Calculated properties

ilmenite-type LiNbO₃ [#148]
functional: HSE06 hybrid DFT
remark: without LO-TO splitting
highest phonon wavenumber at q = 0 (without LO–TO splitting): 810 1/cm
lab value: highest zone-centre phonon = 738 cm⁻¹ (powder, Raman scattering)

calcium ruthenium nickel oxide CaRuNiO₆ [#149]
functional: r2SCAN meta-GGA
remark: without LO-TO splitting
highest phonon wavenumber at q = 0 (without LO–TO splitting): 708 1/cm

Pb6CdSTe6 [R3m]
functional: r2SCAN meta-GGA
remark: without LO-TO splitting
highest phonon wavenumber at q = 0 (without LO–TO splitting): 189 1/cm

Nb-Zn-Ga compound Nb₂ZnGa₅ [#65]
functional: r2SCAN meta-GGA
remark: without LO-TO splitting
highest phonon wavenumber at q = 0 (without LO–TO splitting): 269 1/cm

zinc hafnium oxide Zn₂HfO₄ [#12], biaxially strained by +1% in the (010) plane, cell otherwise fixed
functional: DFT (PBEsol)
remark: without LO-TO splitting
highest phonon wavenumber at q = 0 (without LO–TO splitting): 703 1/cm

silver magnesium mercury fluoride Ag₂MgHgF₆ [#148]
functional: PET-MAD-S 1.6 (machine-learned potential)
remark: without LO-TO splitting
highest phonon wavenumber at q = 0 (without LO–TO splitting): 469 1/cm

Cs₂AgBiCl₆ double perovskite, (001) biaxial strain, ε = -0.8%
functional: r2SCAN+D3(BJ)-ATM
remark: without LO-TO splitting
highest phonon wavenumber at q = 0 (without LO–TO splitting): 287 1/cm
lab value: unstrained Cs2AgBiCl6 (Fm-3m): highest zone-centre phonon = 280 cm⁻¹ (single crystal, Raman spectroscopy at 532 nm)

CsCuSe [Cmcm], -1.2% uniaxial strain along [100]
functional: DFT-LDA
remark: without LO-TO splitting
highest phonon wavenumber at q = 0 (without LO–TO splitting): 348 1/cm

cesium potassium indium oxide CsKIn₂O₂ [#8], strained +1.2% in shear between [001] and [010]
functional: HSE06 hybrid DFT
remark: without LO-TO splitting
highest phonon wavenumber at q = 0 (without LO–TO splitting): 397 1/cm

In₂Ga₂P₃As [#115]
functional: DFT-LDA
remark: without LO-TO splitting
highest phonon wavenumber at q = 0 (without LO–TO splitting): 356 1/cm

Ru-Pt compound RuPt [#123], strained +4.5% in shear between [100] and [001]
functional: HSE06 hybrid DFT
remark: without LO-TO splitting
highest phonon wavenumber at q = 0 (without LO–TO splitting): 220 1/cm

molybdenum tantalum carbide MoTaC₂ [#156]
functional: MACE-MPA-0 (machine-learned potential)
remark: without LO-TO splitting
highest phonon wavenumber at q = 0 (without LO–TO splitting): 598 1/cm